Computed values

Within HSE06, ZnInSbTe [Pca2_1] is found to have a calculated lowest direct bandgap of 1.14 eV.

PtGeTe [P2_13] (temperature: 300, bands: hse06, carriers: holes, doping: 19) was studied in strained cells' stresses (r2SCAN+rVV10), where its AMSET input longitudinal modulus equals 229 GPa.

Within r2SCAN+rVV10, Cs5RbIn2Bi2As2 [C2/m] is found to have an E_form of -0.51 eV/atom.

Within r2SCAN, NaC6 [P-6m2] is found to have a bulk modulus B of 110 GPa.

GaAlTe5 [I-4] was studied in an independent-particle absorption spectrum (r2SCAN+rVV10, shifted to HSE06's gap), where its zero-frequency birefringence at the independent-particle level equals 0.804, its polarization anisotropy of the absorption onset equals 0.24 eV, its independent-particle refractive index in the long-wavelength limit equals 3.51, its high-frequency dielectric constant ε_∞ in the independent-particle approximation equals 12.31, its photovoltaic efficiency limit for an absorber thickness of 50 nm equals 16.3 % and its calculated energy of the absorption threshold above the fundamental gap equals 0.20 eV.

HfGeO4 [I4_1/amd] (temperature: 300) was studied in r2SCAN, where its c-axis κ_lat at 300 K from first-principles Boltzmann transport (r²SCAN) equals 14.35 W m⁻¹ K⁻¹ and its ratio of lattice thermal conductivity to coefficient of linear thermal expansion at 300 K (r2SCAN) equals 4.68 MW/m.

Within r2SCAN, K5Na2LiSi8 [Pbca] is found to have an E_form of -0.14 eV/atom.

ScBeSi [P4/nmm] was studied in r2SCAN, where its E_form equals -0.52 eV/atom.

CsCr3O8 [Pnma] was studied in r2SCAN+U, where its calculated lowest direct bandgap equals 1.90 eV and its calculated band gap including spin-orbit coupling equals 1.88 eV.

Ru2HfSi [Fm-3m] was studied in r2SCAN, where its bulk modulus B equals 247 GPa.

ScGaAs2 [Pna2_1] was studied in r2SCAN, where its ρ_calc equals 4.59 g/cc and its cohesive energy equals 3.87 eV/atom.

BiVO4 [I-42m] was studied in r2SCAN, where its E_form equals -2.03 eV/atom.

Within r2SCAN, the (100) surface of HfZr5N8 [P21/m] is found to have a surface formation energy of 1.74 J m⁻².

VO2(M1) (temperature: 300) was studied in Boltzmann equation in the hybrid HSE06, where its average phonon linewidth as a percentage of frequency at 300 K from a BTE calculation at the HSE06 level equals 3.40 % and its relative coherence contribution to the lattice thermal conductivity at 300 K (BTE, HSE06) equals 14.15 %.

Within r2SCAN, CaAg7Al5 [Imm2] is found to have a second-highest principal plasma energy divided by the highest of 0.96, a fraction of incident solar radiation absorbed by a flat surface of 30 %, a quasi-static Q_LSPR (−ε_1/ε_2) at 1064 nm of 0.42, a reflectance (1064 nm) of 73 % and a 1064 nm reflectivity contrast between light polarizations of 1 points.

Within r2SCAN+rVV10, HgSe [Pnma] is found to have an atomic volume of 27.0 A^3/atom. Measurements on HgSe (F-43m) find a volume of 28.07 Å³/atom (diffraction).

Within Boltzmann equation in PET-MAD, on a structure that the potential relaxed and DFT didn't, Pt2GeO6 [Pnnm] (temperature: 300) is found to have an off-diagonal fraction κ_OD/κ_L at 300 K (phonon Boltzmann transport, MLFF) of 1.18 %, a 4ph share of the total scattering rate of heat-carrying phonons at 300 K (phonon BTE with an ML potential) of 8.5 %, a Λ at κ_cum/κ_L = 0.5 (MLP-based phonon BTE, 300 K) of 57.3 nm, an a-axis lattice thermal conductivity at 300 K (BTE, machine-learned potential) of 22.45 W m⁻¹ K⁻¹, a phononic thermal conductivity κ_ph parallel to the crystallographic b axis at 300 K from the BTE with a machine learning potential (MLP) of 27.10 W m⁻¹ K⁻¹ and a lattice thermal conductivity along [001] at 300 K obtained by solving the BTE with MLIP force constants of 28.84 W m⁻¹ K⁻¹.

Sc2Zr3Sb3 [P6_3/mcm] was studied in r2SCAN, where its atomic volume equals 22.3 A^3/atom.

Within r2SCAN, CaHf3B8 [P6/mmm] is found to have an E_form of -0.89 eV/atom.

Ti3Nb2C3N2 [P63mc] was studied in anisotropic Eliashberg theory in r2SCAN, where its r2SCAN superconducting critical temperature from the anisotropic Eliashberg equations with any spin–orbit coupling (SOC) correction applied equals 4.8 K.

CsAuAl2Te4 [C2/c] was studied in HSE06, where its calculated lowest direct bandgap equals 2.37 eV.

Within PBEsol, the (0001) Li3Pd2Be13 surface [P-6m2] is found to have a surface formation energy of 2.01 J m⁻².

Within HSE06, KAlSn5 [P3_121] is found to have a calculated lowest direct bandgap of 1.02 eV.

Within r2SCAN+rVV10, Cs2LiCoH6 [P-3m1] is found to have a ρ_calc of 3.75 g/cc, a formation energy with respect to competing phases of -44 meV/atom and a cohesive energy of 2.61 eV/atom.

Within r2SCAN+rVV10, Mg2SiSe4 [I-4] is found to have a bulk modulus B of 38 GPa.

The (10-14) surface of SnGe [R-3m] was studied in r2SCAN, where its ionization potential equals 4.58 eV.

Within r2SCAN+U, quadruple perovskite CaCu3Ti4O12 is found to have an atomic volume of 10.1 A^3/atom. In the lab, CaCu3Ti4O12 (Im-3) shows a volume of 10.15 Å³/atom (diffraction).

MgAl4SiP6 [P-421m] was studied in r2SCAN, where its net magnetization equals 0.00 μ_B/atom.

Within r2SCAN, Ca5Y3Cu8O16 [P4/mmm] is found to have a 633 nm reflectivity contrast between light polarizations of 8 points, a mean imaginary relative permittivity ε″ due to interband transitions in the 800–2500 nm range of 0.2, an average 700–1350 nm optical absorption per particle volume for a small spherical nanoparticle in water of 29.6 μm² per μm³ and an average 400–700 nm optical absorption per particle volume for a small spherical nanoparticle in water of 11.8 μm² per μm³.

Within r2SCAN, the (101) surface of MoB [P21/m] is found to have a surface formation energy of 2.96 J m⁻².

Within r2SCAN, ZnTcO3 [Pca2_1] is found to have an E_form of -1.60 eV/atom.

ZnCoS2 [Pmc2_1] was studied in r2SCAN+rVV10, where its atomic volume equals 18.7 A^3/atom.